DFT results

r2SCAN+U gives Ni(HCO3)2 (P21/c, No. 14) a formation energy of -1.4 eV per atom.
r2SCANh gives cadmium silicon arsenide (Pna21, No. 33) a volume of 24 Å³ per atom.
G0W0 from r2SCAN (with r2SCAN's spin-orbit coupling added) predicts that SiTeS (P-1, No. 2) has a computed least direct gap by G0W0 with spin-orbit coupling of 2.76 eV and a computed excess of the least direct gap over the band gap by G0W0 with spin-orbit coupling of 0.25 eV.
r²SCAN predicts that TlZr2AsS2 (P-3m1, No. 164) has a volume of 23 Å³ per atom.
a Pourbaix diagram (r2SCAN+U, with tabulated energies of ions and oxides) predicts that Na2Ni2Mo3O12 (Pna21, No. 33) (pH: 7) has a driving force to decompose in water at pH 7 and 1.23 V of 0.09 eV per atom, a share of its atoms other than O and H that dissolve or leave as gas at pH 7 and 1.23 V of 100 % and a volume of the solids with oxygen that it turns into at pH 7 and 1.23 V, over its own of 0.0.
r²SCAN gives a (3 3 1)-oriented surface of LuPd7 (Fm-3m, No. 225) a surface energy of 1.7 J/m².
r²SCAN predicts that τ-Ni23B6 has a volume of 10 Å³ per atom. Measurements on it find a volume of 10.74 Å³/atom (diffraction).
HSE gives GdCu18In9Ga8O36 (P3m1) a computed band gap of 1.9 eV.
r²SCAN gives an interstitial hydrogen atom (H_i) in Ru4IrSi5 (R-3m, No. 166) a volume that one added H atom takes up of 4.9 Å³ and a change of the cell's net moment with one H atom added of 1.01 μB.
r²SCAN predicts that Sc5Pd4Pt5ZnSn4 (I-4, No. 82) has a volume of 18 Å³ per atom.
r²SCAN predicts that Ba2BiZnO6 (Fm-3m, No. 225) has a largest atomic moment of 0.15 μB, a magnetisation of 0.08 T, a size of the spin polarisation at Fermi level of 78 % and a lead of parallel spins over the best other order of 15 meV per magnetic atom.
r²SCAN gives CuAu (I41/amd, No. 141) a density of 14.77 g/cm³, an energy above competing phases of 21 meV/atom, a cohesive energy of 3.69 eV/atom and a states at Fermi level of 0.28 per eV per atom. In experiments on CuAu (tetra-auricupride, P4/mmm), the density is 15.03 g/cm³.
r2SCAN+rVV10 predicts that GeSi2C3 (Cmc21, No. 36) has a density of 4.22 g/cm³, an energy above competing phases of 116 meV/atom and a cohesive energy of 6.24 eV/atom.
HSE06 (on a learned potential's structures, which DFT didn't relax again where its forces were small, with any size correction from that potential's own relaxations, and in HSE06's lattice) predicts that Y2CoMnO6 (P21/c) (ion: Cu, by: interstitial, directions: 1) has a migration barrier for interstitial Cu along the easiest path, by HSE06 of 1.17 eV.
r²SCAN predicts that LiReO4 (P3121) has a formation energy of -2.0 eV per atom. Experiment gives LiReO4 (phase not stated) a formation enthalpy of -253.4 kcal/mol (298 K).
r²SCAN predicts that BeCN2 (I-4m2) has a volume of 9 Å³ per atom.
r²SCAN gives ScAl2B4 (R-3m, No. 166) a density of 3.28 g/cm³, an energy above competing phases of 61 meV/atom, a cohesive energy of 5.54 eV/atom and a states at Fermi level of 0.17 per eV per atom.
r²SCAN gives Co7GeSi17 (P21/m) a density of 4.71 g/cm³, an energy above competing phases of 38 meV/atom, a cohesive energy of 4.95 eV/atom and a states at Fermi level of 0.27 per eV per atom.
r²SCAN predicts that Sc2Pt2SnSb (P-4m2, No. 115) has a bulk modulus of 121 GPa.
r²SCAN gives Ni6IrCu (P-6m2, No. 187) a magnetic moment of 0.6 μB per atom.
r²SCAN predicts that half-Heusler MnRhSb has a density of 8.18 g/cm³, an energy above competing phases of 27 meV/atom, a cohesive energy of 4.20 eV/atom and a states at Fermi level of 0.58 per eV per atom.
HSE gives CaCr6Te13O36 (P3, No. 143) a computed band gap with spin-orbit coupling of 3.78 eV.
r2SCAN+rVV10 gives BaAuBi (P63/mmc, No. 194) a bulk modulus of 47 GPa.
a search for hops corrected in HSE06 (with a learned potential, which alone relaxed some or all structures) predicts that Pt2In2O7 (Fd-3m, No. 227) (ion: Cu, by: interstitial, directions: 1) has a migration barrier for interstitial Cu along the easiest path, by HSE06 of 1.97 eV.
r2SCAN+rVV10 gives a (01-15)-oriented surface of La2Al2Si2As (R-3m, No. 166) a work function of 3.4 eV.
r²SCAN gives Nb3VO10 (Imm2) a shear modulus of 32 GPa and a Young's modulus of 87 GPa.
r2SCAN+rVV10 predicts that RbNaBa5Sc4Sn4 (I4mm, No. 107) has a density of 4.04 g/cm³, an energy above competing phases of 54 meV/atom, a cohesive energy of 3.47 eV/atom and a states at Fermi level of 0.50 per eV per atom.
r²SCAN gives ZnAl2ZrN4 (Pc, No. 7) a shear modulus of 79 GPa and a Young's modulus of 206 GPa.
r2SCAN+rVV10 gives Bi2In13Se21 (R-3) a mean surface energy of the equilibrium shape of 0.23 J/m², a share of the equilibrium shape on its main form of face of 63 %, a flatness of the equilibrium shape of 3.85, an elongation of the equilibrium shape of 1 and a formation energy of a 5 nm particle of -0.536 eV per atom.
r²SCAN gives a (0 1 0)-oriented surface of CdNiGe2O6 (C2/c, No. 15) an adsorption energy of whole H2 in r2SCAN of -0.16 eV.
r²SCAN gives Ni2Sn (P4/nmm, No. 129) a magnetic moment of 0.0 μB per atom.
r2SCAN+rVV10 predicts that CuHgBeAlTe4 (Pc, No. 7) has a formation energy of -0.3 eV per atom.